{"compound": "4H-SnS2", "space_group": "P63mc", "system": "at 8 GPa", "method": "r²SCAN+D3(BJ)", "computed lowest direct band-gap energy E_dir [eV]": 1.652, "measured": "SnS2 (P-3m1) at ambient pressure: smallest direct gap = 2.88 eV (optical measurement)"}
{"compound": "ZnCd2SSe2", "space_group": "No. 36", "method": "evGW0@r²SCAN", "computed lowest direct band-gap energy E_dir [eV]": 2.163}
{"compound": "Mg3BN3", "space_group": "No. 123", "method": "HSE12s", "computed lowest direct band-gap energy E_dir [eV]": 1.625, "median photon energy of the optical transitions [eV]": 9.312}
{"compound": "ZnMg4SeTe4", "space_group": "No. 8", "method": "revM06", "computed lowest direct band-gap energy E_dir [eV]": 4.350}
{"compound": "Na2HgSnS2Te2", "space_group": "Fmm2", "system": "+0.5% uniaxial strain along [001]", "method": "hybrid DFT (HSE06)", "computed lowest direct band-gap energy E_dir [eV]": 0.966}
{"compound": "Na2TiF6", "space_group": "P-31m", "method": "hybrid DFT (HSE06)", "computed lowest direct band-gap energy E_dir [eV]": 7.144}
{"compound": "LiNbO3-type ZnTiO3", "space_group": "R3c", "method": "DFT (LDA)", "computed lowest direct band-gap energy E_dir [eV]": 2.939, "measured": "ZnTiO3 (R-3): band gap = 3.1 eV"}
{"compound": "Cd3PbS3Se", "space_group": "No. 160", "method": "hybrid DFT (HSE06)", "computed lowest direct band-gap energy E_dir [eV]": 1.842}
{"compound": "Hf2ScLiO6", "space_group": "No. 146", "system": "on the lattice of LiScPb2O6", "method": "DFT (r2SCAN)", "computed lowest direct band-gap energy E_dir [eV]": 5.139}
{"compound": "CdZn4S2Se3", "space_group": "Imm2", "system": "-2% biaxial strain in the (100) plane", "method": "BLYP+U", "computed lowest direct band-gap energy E_dir [eV]": 1.448}
{"compound": "In2CaTe4", "space_group": "No. 97", "system": "-4.5% biaxial strain in the (001) plane, other dimensions held", "method": "hybrid DFT (HSE06)", "computed lowest direct band-gap energy E_dir [eV]": 1.538, "orientationally averaged effective hole mass (harmonic average) [m_0]": 0.397, "elastic strain energy [meV/atom]": 28.87, "average in-plane normal stress (+ tensile, − compressive) [GPa]": -3.364}
{"compound": "CaPb2Hf3O9", "space_group": "Cmmm", "system": "at 1.5 GPa", "method": "DFT (r2SCAN)", "computed lowest direct band-gap energy E_dir [eV]": 3.636}
{"compound": "wolframite-type TaScO4", "method": "optPBE-vdW", "computed lowest direct band-gap energy E_dir [eV]": 4.146}
{"compound": "C9H6AuClN3PS3", "space_group": "No. 2", "system": "at 6 GPa", "method": "M11-L", "computed lowest direct band-gap energy E_dir [eV]": 2.816}
{"compound": "Sc4ZnAs4S", "space_group": "No. 160", "system": "-1.5% uniaxial strain along [11-20], other dimensions held", "method": "DFT (r2SCAN)", "computed lowest direct band-gap energy E_dir [eV]": 1.431}
{"compound": "Sn3TiS8", "space_group": "No. 166", "system": "-2% biaxial strain in the (11-20) plane", "method": "DFT (LDA)", "computed lowest direct band-gap energy E_dir [eV]": 0.252}
{"compound": "NaSrHgBi", "space_group": "F-43m", "system": "-3% biaxial strain in the (001) plane", "method": "PBEsol+D3(BJ)", "computed lowest direct band-gap energy E_dir [eV]": 0.238}
{"compound": "Ba2GaVO6", "space_group": "Fm-3m", "system": "on the lattice of Ba2GaNbO6", "method": "mTASK", "computed lowest direct band-gap energy E_dir [eV]": 2.311}
{"compound": "Cd4Se3Te", "space_group": "No. 8", "system": "+2.4% biaxial strain in the (100) plane, other dimensions held", "method": "DFT (r2SCAN)", "computed lowest direct band-gap energy E_dir [eV]": 0.783}
{"compound": "HgSb2SeSCl2", "space_group": "No. 8", "system": "+2% biaxial strain in the (100) plane", "method": "evGW0@r²SCAN", "computed lowest direct band-gap energy E_dir [eV]": 2.501}
{"compound": "Ca2Al2SiGeO8F2", "space_group": "C2", "method": "hybrid DFT (HSE06)", "computed lowest direct band-gap energy E_dir [eV]": 6.607, "arithmetic mean of the Voigt and Reuss shear moduli [GPa]": 74.94, "VRH Young's modulus [GPa]": 188.3, "isotropic Poisson ratio (VRH)": 0.256, "longitudinal wave speed cL in a polycrystal [km/s]": 7.824, "transverse elastic wave velocity in the polycrystal [km/s]": 4.481}
{"compound": "GeSi7", "space_group": "No. 8", "system": "-1.6% biaxial strain in the (010) plane", "method": "DFT-PBEsol", "computed lowest direct band-gap energy E_dir [eV]": 0.752}
{"compound": "PbRbGeO3F", "space_group": "No. 187", "method": "r²SCAN0", "computed lowest direct band-gap energy E_dir [eV]": 5.503}
{"compound": "C2H6Mg", "space_group": "No. 14", "method": "CAM-B3LYP", "computed lowest direct band-gap energy E_dir [eV]": 8.029}
{"compound": "Sc4SiGeO10", "space_group": "No. 119", "system": "+1.5% shear strain between [110] and [001]", "method": "DFT-PBEsol", "computed lowest direct band-gap energy E_dir [eV]": 2.767}
{"compound": "CaSe2", "space_group": "C2/c", "method": "B3PW91", "computed lowest direct band-gap energy E_dir [eV]": 1.779}
{"compound": "ZrAl2BaO6", "space_group": "No. 14", "system": "at 10 GPa", "method": "hybrid DFT (HSE06)", "computed lowest direct band-gap energy E_dir [eV]": 5.716}
{"compound": "PS", "space_group": "C2/m", "method": "r²SCAN+D3(BJ)", "computed lowest direct band-gap energy E_dir [eV]": 1.168}
{"compound": "AgC6F5", "space_group": "Cmcm", "system": "+2.25% shear strain between [001] and [100]", "method": "r²SCAN-L", "computed lowest direct band-gap energy E_dir [eV]": 3.551}
{"compound": "Zn4Cd2S5Te", "space_group": "No. 143", "system": "on the lattice of Mg2Zn4S5Te", "method": "evGW0@r²SCAN", "computed lowest direct band-gap energy E_dir [eV]": 3.131}
{"compound": "wolframite TaInO4", "system": "-0.5% biaxial strain in the (001) plane", "method": "DFT-PBEsol", "computed lowest direct band-gap energy E_dir [eV]": 3.802}
{"compound": "HgZn3Se3Te", "space_group": "P3m1", "method": "HISS", "computed lowest direct band-gap energy E_dir [eV]": 0.522}